Computed values

Calculations on PbSnSTe (R3m, #160) (ε_biax = -1.2% in the (11-20) plane) with revPBE yield a mean atomic volume of 30.9 Å³/atom.
With MACE-MPA-0+D3(BJ) (machine-learned potential), we obtain for wurtzite ZnO (P6₃mc, #186) a mean atomic volume of 12.2 Å³/atom. When ZnO (P63mc) is measured, the volume is 11.90 Å³/atom (293 K, diffraction).
Calculations on Cu₂O (Pn-3m, #224) with LDA yield a mean atomic volume of 12.1 Å³/atom. In experiments on Cu2O (Pn-3m), the volume is 12.96 Å³/atom (diffraction).
With PBEsol, we obtain for NaCl-type SnSe a mean atomic volume of 26.2 Å³/atom. When it is measured, the volume is 27.27 Å³/atom (diffraction).